Hf2InC MAX phase (P63/mmc) was studied in LAK, where its average volume per atom equals 18 A^3/atom.
Gd4GaSbS9 (Aea2, No. 41) was studied in LAK, where its average volume per atom equals 24 A^3/atom. Experiment gives Gd4GaSbS9 (Aea2) a volume of 22.16 Å³/atom (293 K, diffraction).
calcium hexaboride (Pm-3m, No. 221) was studied in revPBE+D3, where its average volume per atom equals 10 A^3/atom. In the lab, it shows a volume of 10.17 Å³/atom (diffraction).
Within HSEsol, copper cobalt tin sulfide (I-42m, No. 121) is found to have an average volume per atom of 19 A^3/atom. As measured, it has a volume of 19.63 Å³/atom (diffraction).
Na2IrO3 (C2/m) was studied in PBE+D3, where its average volume per atom equals 11 A^3/atom.
Cs2HgSn3Se8 (P212121, No. 19) was studied in PBE, where its average volume per atom equals 38 A^3/atom. As measured, it has a volume of 33.20 Å³/atom (293 K, diffraction).
Within PBE, tetragonal lanthanum oxychloride is found to have an average volume per atom of 20 A^3/atom. Experiment gives it a volume of 19.47 Å³/atom (293 K, diffraction).
Nd3Ni13B2 (P6/mmm, No. 191) was studied in vdW-DF-cx, where its average volume per atom equals 13 A^3/atom. As measured, it has a volume of 13.14 Å³/atom (diffraction).
Within vdW-DF2, mercuric sulfate (Pmn21, No. 31) is found to have an average volume per atom of 14 A^3/atom. As measured, it has a volume of 12.65 Å³/atom (diffraction).
Within PBEsol, at 300 K with vibrations, on the crystal relaxed again in that, Bi12SiO20 (I23) is found to have an average volume per atom of 16 A^3/atom. Experimentally, it has a volume of 15.63 Å³/atom (diffraction).
Within PBEsol, Ba(IO3)2·H2O (C2/c) is found to have an average volume per atom of 15 A^3/atom. When it is measured, the volume is 14.91 Å³/atom (diffraction).
Within HSE06+D3, 6H-perovskite Ba3ZnSb2O9 is found to have an average volume per atom of 14 A^3/atom. As measured, it has a volume of 14.29 Å³/atom (diffraction).